DFT results

formula, space group, case, method, remark, result, experiment
Sr2TiSnO6, P4/mmm, -, SevenNet-l3i5 (machine-learned potential), -, ΔEf -2.66 eV per atom, -
CsLiMoSe4, F-43m, -, LDA+U, without LO-TO splitting, highest-frequency Γ mode without LO–TO splitting 393 cm⁻¹, -
ordered MoSe1.5Te0.5, P3m1, "-1.5% [11-20] uniaxial strain, lateral dimensions fixed", PBE+D3(BJ), -, lowest optical-branch frequency at the BZ center (negative for an imaginary mode) 31.22 cm⁻¹, -
ZnPbPAs, I212121, -, PET-OMAD-S (machine-learned potential), -, lowest optical-branch frequency at the BZ center (negative for an imaginary mode) 41.39 cm⁻¹, -
Ta3Al3C5, P63/mmc, -, DFT (PBEsol), -, ΔEf -0.31 eV per atom, -
ZrPd6Ge3Si3, P-6m2, -, r2SCAN meta-GGA, -, N(E) within ~0.4 eV of EF 0.449 states/eV per atom, -
ZrGeO4, P21/c, -, r2SCAN meta-GGA, -, average volume per atom 11.0 Å3/atom, ZrGeO4 (I41/a): volume = 10.41 Å³/atom (diffraction)
Ni3Cu3Sn2, Pmm2, +1% (100) biaxial strain, DFT (PBEsol), -, N(E) within ~0.2 eV of EF 0.519 states/eV per atom; strain energy 1.702 meV atom⁻¹; avg. in-plane stress (+ = tension) 2.226 GPa, -
α-WP2, -, [001] axis strained uniaxially by +3%, optB88-vdW, -, N(E) within ~0.2 eV of EF 0.232 states/eV per atom, -
double perovskite K2AgSbCl6, -, external pressure of 2 GPa, DFT (PBEsol), -, cell parameter a 10.28 Å; D_calc 3.186 g/cm³; mean nearest-neighbour (NN) spacing 2.772 Å; shortest K–X distance (X in the first shell) 3.633 Å; d_max from K to its first coordination shell 3.633 Å; dilatation ΔV/V -5.294 %, -
Pb2SSe, P4/mmm, "+2.4% biaxial strain in the (001) plane, other dimensions held", PET-MAD-S 1.6 (machine-learned potential), -, strain energy 12.84 meV atom⁻¹; avg. in-plane stress (+ = tension) 2.844 GPa, -
Au5HgSbO6, P-31c, -, r2SCAN0, "doubtful: the step to a band edge, which was taken from another method's bands, may not hold here", theoretical band gap Eg 0.65 eV, -
Bi3SbTe6, Pm, [100] axis strained uniaxially by +2.4%, PET-MAD-S 1.6+D3(BJ) (machine-learned potential), -, strain energy 2.247 meV atom⁻¹; uniaxial stress σ (positive in tension) 0.865 GPa, -
Zr2TiSiO8, Cmmm, -, SevenNet-l3i5 (machine-learned potential), -, incompressibility 222 GPa, -
Ti2Ag, I4/mmm, "+3% uniaxial strain along [110], other dimensions held", DFT-LDA, -, theoretical band gap Eg 0.00 eV, -
NaCuCoO2, Pnma, -, PBE+U, -, ΔEf -1.06 eV per atom, -